Calculated properties

Within HSE03, rock-salt CrN (Fm-3m) (remark: not the ground state) is found to have a density of states within about 0.4 eV of the Fermi level of 0.076 states/eV per atom, a spin polarisation near the Fermi level of 85.17 % and a largest spin moment on one atom of 2.682 μB. When CrN (Fm-3m) is measured, the ordered moment is 2.4 μB (for Cr, in the orthorhombic phase below the Néel point, by neutron diffraction).
Within GGA-PBEsol, a substitutional La impurity at the Ba site (La_Ba) (site 1 of 2) in hexagonal AlBaGe (P6_3/mmc) (1 in 16) is found to have a density of states within about 0.4 eV of the Fermi level of 0.504 states/eV per atom.
Within r²SCAN, TiNi3Si4 (Pmc21) is found to have a density of states within about 0.4 eV of the Fermi level of 0.404 states/eV per atom.
A neutral Ti vacancy (V_Ti) (8-fold site) in monoclinic BiTi3 (C2) (32-atom cell) was studied in HSE, where its density of states within about 0.4 eV of the Fermi level equals 0.660 states/eV per atom.
Sn substituting for Ge in LaPd4Ge2 (P42/mnm) (1 in 8) was studied in r²SCAN, where its density of states within about 0.4 eV of the Fermi level equals 0.522 states/eV per atom.
Within vdW-DF2, monoclinic Sn4Ti6Zr (C2/m) is found to have a density of states within about 0.4 eV of the Fermi level of 1.071 states/eV per atom.
Within HSE, tetragonal RhV7 (I4/mmm) is found to have a density of states within about 0.4 eV of the Fermi level of 0.728 states/eV per atom.
Within LDA, orthorhombic Al6NbTi5 (Immm) is found to have a density of states within about 0.4 eV of the Fermi level of 0.811 states/eV per atom.
Within HSE, a substitutional In impurity at the Al site (In_Al) (11-fold site) in orthorhombic Al4Np (Imma) (12.5% In) (remark: not the ground state) is found to have a density of states within about 0.4 eV of the Fermi level of 0.305 states/eV per atom, a spin polarisation near the Fermi level of -0.91 %, a net spin moment of the cell of 7.989 μB and a largest spin moment on one atom of 3.606 μB.
Within GGA-PBEsol, Pb substituting for Ge in Sc4GeN3 (P63/mmc) (1 in 6) is found to have a density of states within about 0.4 eV of the Fermi level of 0.194 states/eV per atom.
orthorhombic Ir5Ti6W (Cmmm) was studied in HSE, where its density of states within about 0.4 eV of the Fermi level equals 0.606 states/eV per atom.
A neutral Co antisite on the Ge site (Co_Ge) in rhombohedral Co3Ga3Ge (R-3m) (28-atom cell) was studied in BLYP, where its density of states within about 0.4 eV of the Fermi level equals 0.693 states/eV per atom, its spin polarisation near the Fermi level equals -19.70 %, its net spin moment of the cell equals 5.907 μB and its largest spin moment on one atom equals 1.460 μB.